1. monoclinic BiSb3Te6 (C2/m, no. 12): r2SCAN+rVV10 formation energy -0.17 eV/atom
2. SnAs (C2/m): HSE formation energy -0.06 eV/atom
3. hexagonal Cu3Sn (P63/mmc, no. 194): r2SCAN+rVV10 shear modulus 49 GPa, Young's modulus 131 GPa [experiment: Cu3Sn (Pmmn): shear modulus = 46.7 GPa (ultrasonic pulse-echo); Cu3Sn (ε): Young's modulus = 133 GPa]
4. hexagonal PaRhSn (P-62m, no. 189): r²SCAN volume 21.3 Å³/atom
5. orthorhombic FeCoP2 (Pmn21, no. 31): r²SCAN magnetic moment 0.00 μB/atom
6. triclinic (Te2S2)(SO3F)2 (P-1, no. 2): HSE06+D3 magnetic moment 0.00 μB/atom
7. orthorhombic CdZn2O3 (Imm2, no. 44): DD-r2SCANH with spin-orbit coupling excess of the least direct gap over the band gap by DD-r2SCANH 0.00 eV
8. stannite Cu2MgSnS4: ensemble Monte Carlo (on r2SCAN's valleys corrected by HSE06) fall of the electrons' velocity between the field of its maximum and twice that field 21 %, maximum drift velocity of electrons 1.41 10⁷ cm/s, field at which electrons reach 90% of their maximum velocity 29 kV/cm, electron mobility along the field by Monte Carlo 810 cm²/(V s), field at the electrons' peak velocity 44 kV/cm, mean energy of electrons at 100 kV/cm 0.376 eV
9. tetragonal NbB2 (I41/amd, no. 141), spin-orbit: if heavy: isotropic Eliashberg theory in r2SCAN superconducting temperature by isotropic Eliashberg theory 9.3 K [experiment: NbB2 (P6/mmm): superconducting temperature = 0.62 K (conflicting reports)]
10. monoclinic Na2CaTi3W3FeCo5As9(010) (Cm, no. 8), spin-unpolarized: r²SCAN surface energy 1.66 J/m2
11. tetragonal OsAl2 (I4/mmm, no. 139): r²SCAN shear modulus 157 GPa, Young's modulus 376 GPa
12. rhombohedral Th3O4S (R-3m, no. 166): r2SCAN+rVV10 bulk modulus 160 GPa